In the lab, CaCd2P2 (P-3m1) shows a band gap of 1.58 eV (powder, photoluminescence). According to HSE06@PBE, trigonal CaCd₂P₂ [P-3m1, No. 164] has a calculated band gap of 1.68 eV.

Experimentally, KTaO3 (Pm-3m) has a volume of 12.69 Å³/atom (298 K, diffraction). According to PBEsol, cubic KTaO₃ [Pm-3m, No. 221] has a volume of 12.7 Å³ per atom.